Q: What does DFT-PBE give for a two-dimensional crystal of Zr₂Pt₂SeS₇ (remark: doubtful: the cell and its end members may not have kept one structure)?
A: The mixing enthalpy ΔH_mix with respect to Pt₄SeS₇ and Zr₄SeS₇ in the same 2D structure is 69.85 meV atom⁻¹.

Q: What does DFT-PBEsol give for the (100) facet of tetragonal ZrO₂ (9.0 Å slab)?
A: The E_vac − E_VBM is 5.1 eV.

Task: estimate the HSE06@PBE result for orthorhombic PbBr₂ [Cmce].
Answer: calculated lowest direct bandgap 3.340 eV
Measurements on PbBr2 (Pnma) find an optical gap of 3.97 eV (8 K, polarized reflectance).

Task: estimate the DFT-PBEsol result for a neutral Rh vacancy in MoRh [R-3m] (under -1% of biaxial strain in the (0001) plane ({111} on the underlying cubic axes), 32-atom cell).
Answer: avg. 1NN radial relaxation around the defect (+ outward, − inward) -0.021 Å and greatest distance moved by any host atom 0.030 Å

Task: estimate the DFT-PBE result for the (100) facet of tetragonal LuNi₂B₂C [I4/mmm] (5.1 Å slab) (remark: doubtful: it includes the strain energy of another functional's geometry).
Answer: surface energy 2.3 J/m2

Task: estimate the rev-vdW-DF2 result for a two-dimensional crystal of monoclinic Sn₂SSe₃ [Pm] (layer count 3) (remark: doubtful).
Answer: E_vac − E_VBM 6.3 eV

Q: What does DFT-PBEsol give for orthorhombic AuIn₂Sn₂ [Fmm2] (remark: doubtful)?
A: The D(E) averaged from about 0.4 eV below to about 0.4 eV above EF is 0.469 states/eV per atom.

Q: What does r²SCAN+rVV10 give for monoclinic GePbSi₂C₃Sn [Pm]?
A: The calculated Eg is 0.0 eV.

Q: What does DFT-PBE give for trigonal AuCuSnBi [P3m1] (remark: without LO-TO splitting)?
A: The ω_max(Γ) is 185 cm⁻¹.

Task: estimate the DFT-PBEsol result for monoclinic In₂Ga₂AlAs₂P₃ [Cm].
Answer: ΔHf -0.3 eV per atom

Task: estimate the PET-OMat-S (machine-learned potential) result for the (10-10) facet of trigonal Ag₂In₃ [P-3m1] (12.2 Å slab).
Answer: surface energy 0.5 J/m2

Task: estimate the r²SCAN+D3(BJ) result for a two-dimensional crystal of hexagonal SnO₂ [P6₃mc] (layer count 2) (remark: doubtful).
Answer: hole conductivity effective mass (directional harmonic mean) 5.210 m_e